With LDA+U, we obtain for the strontium vanadium palladium sulfide SrV2PdS8 (P-3, no. 147) an elastic constant C13 of 38.58 GPa, an elastic constant C33 of 75.65 GPa, an elastic constant C44 of 27.61 GPa, a Poisson's ratio (Voigt–Reuss–Hill average) of 0.317, a longitudinal sound velocity vl (polycrystalline) of 4.508 km/s and a transverse sound velocity vt of the polycrystalline aggregate of 2.335 km/s.

With PBEsol, we obtain for aluminum vanadate (Cmcm, no. 63) a hole conductivity effective mass (directional harmonic mean) of 1.871 mₑ, a G_VRH of 70.16 GPa, a polycrystalline Young's modulus (Hill) of 174.6 GPa, a frequency of the highest optical mode at Γ in the computed cell of 978.6 cm-1, a Poisson's ratio (Voigt–Reuss–Hill average) of 0.244 and a longitudinal sound velocity vl (polycrystalline) of 7.551 km/s.

Calculations on LaNiAs (I41md) with PBEsol yield an atomic volume of 19.9 Å^3/atom.

With SOGGA11, we obtain for niobium arsenide (I41md, no. 109) (+2.4% isotropic strain within the (100) plane) an atomic volume of 18.2 Å^3/atom. In experiments on unstrained NbAs (I41md), the volume is 17.39 Å³/atom (diffraction).